DFT results

crystal; space group; system; measured; method; remark; result
Ti3Pd3GeSi2; Imm2, No. 44; -; -; r2SCAN; -; "directional harmonic mean hole mass ⟨1/mh*⟩⁻¹ 0.823 m₀; median of the optical transition energies 2.695 eV"
Hf4WMn5; P4/mmm, No. 123; -; -; optPBE-vdW; -; net magnetic moment μ 0.00 Bohr magnetons per atom
KMn2F7; Cmmm, No. 65; -; -; r2SCAN; -; cell volume per atom 13.7 Å3/atom
ZrGeO4 (zirconium orthogermanate); P4/nbm, No. 125; -1% biaxial strain in the (001) plane; -; r2SCAN; -; "strain-induced change in total energy 2.989 meV per atom; half-trace of the in-plane stress tensor (compression negative) -4.695 GPa"
Ca3Sc2O6; I4/mmm, No. 139; on the lattice of Ca3Ga2O6; -; HSE06; -; calculated direct band gap 4.515 eV
stannite Cu2ZnGeSe4; I-42m; -; volume = 21.73 Å³/atom (diffraction); PBE0-1/3; -; cell volume per atom 22.0 Å3/atom
B2 IrAl; Pm-3m; -; -; LDA; doubtful; average vF 3.624 10⁵ m/s
ordered SnSe0.5Te0.5; Cm, No. 8; +0.5% uniaxial strain along [100]; -; MS0; doubtful: the gap is so narrow that the bands may be inverted; directional harmonic mean hole mass ⟨1/mh*⟩⁻¹ 0.151 m₀
Cs2TlCl5; I4mm, No. 107; +0.75% uniaxial strain along [110]; -; LAK; -; "directional harmonic mean hole mass ⟨1/mh*⟩⁻¹ 2.067 m₀; strain-induced change in total energy 0.040 meV per atom; uniaxial stress σ (positive in tension) 0.086 GPa"
SiBr3 (disilicon hexabromide); R-3, No. 148; -; SiBr3 (C2/m): volume = 33.76 Å³/atom (173 K, diffraction); PET-OMat-S+D3(BJ) (machine-learned potential); -; cell volume per atom 34.1 Å3/atom
Co2PdPt4; I4mm; -; -; EAM (force field); -; "second-order elastic constant C44 92.74 GPa; νH 0.375; aggregate compressional wave velocity VP 4.438 km s⁻¹; aggregate shear-wave velocity VS 1.986 km s⁻¹; Debye temperature from elastic wave velocities 278.1 K"
K3RbHgP2; R3m; -; -; r2SCAN; -; cell volume per atom 37.0 Å3/atom
ordered Zr0.5Ti0.5PtSi; P-4m2, No. 115; -; -; PBEsol; doubtful; static dielectric constant κ 21.9
Cs2MnF6; P-3m1; -2% biaxial strain in the (0001) plane; -; B1WC; -; calculated bandgap energy 4.98 eV
ordered In0.625Al0.125Ga0.25P0.125As0.875; Pm, No. 6; -3% biaxial strain in the (100) plane; -; PBEsol; -; calculated bandgap energy 0.00 eV
Ti2Cu3; I4/mmm, No. 139; -; -; optB88-vdW; -; net magnetic moment μ 0.17 Bohr magnetons per atom
ZnInAlSeTe3; P1, No. 1; -; -; PBEsol; -; cell volume per atom 29.7 Å3/atom
Cs2KInF4; Cm, No. 8; -; -; HSE06; -; ΔHf -2.49 eV per atom
delafossite PdCoO2; -; -2% uniaxial strain along [0001]; -; r2SCAN; -; mean transverse strain ε_trans 0.624 %
FeWSe4; P2/c, No. 13; -; -; HSE06; -; calculated bandgap energy 0.00 eV
AgCu2AsS4; Pmn21, No. 31; -; -; MS1; doubtful: it includes the strain energy of another functional's geometry; ΔHf -0.12 eV per atom
AlTe (aluminium monotelluride); Fm-3m, No. 225; -; -; PET-OMat-S (machine-learned potential); -; cell volume per atom 25.1 Å3/atom
LiO (dilithium peroxide); Cmce, No. 64; -; -; LDA; doubtful: it relaxed to a cell whose proportions differ from the given one's by over 8%; electron effective mass m* 1.64 m₀
Sr2FeNbO6 (strontium iron niobate); C2/m, No. 12; +2.4% uniaxial strain along [010]; -; MS-PBEl; not the ground state; highest spin moment of any atom 0.991 μB
PbCdS2; P3m1; at 2 GPa; -; PBEsol; -; electron effective mass m* 0.38 m₀
Sr2Pb3O8; C2/m, No. 12; -; -; HSE06; -; calculated bandgap energy 2.51 eV
In5AlAs2P4; P1, No. 1; +1% biaxial strain in the (010) plane; -; TPSSh; -; calculated bandgap energy 1.31 eV
C5H10N2O5; C2/c, No. 15; at 1 GPa; -; rVV10; -; "longest center-to-vertex distance in the N coordination polyhedron 1.027 Å; volumetric change -4.742 %"
TaCoSe5; Cmcm; on the lattice of TaCoTe5; -; rVV10; -; net magnetic moment μ 0.09 Bohr magnetons per atom
LaScAg2Cd2P4; P3m1, No. 156; -; -; PBEsol; -; electron effective mass m* 0.42 m₀
ordered In0.5Al0.5P0.5As0.5; P3m1, No. 156; +1.5% uniaxial strain along [1-100]; -; r2SCAN; -; "directional harmonic mean hole mass ⟨1/mh*⟩⁻¹ 0.237 m₀; strain-induced change in total energy 1.706 meV per atom; uniaxial stress σ (positive in tension) 1.523 GPa"
CuCo3Au3In3; P3m1, No. 156; -; -; PET-OMat-S (machine-learned potential); -; ΔHf 0.09 eV per atom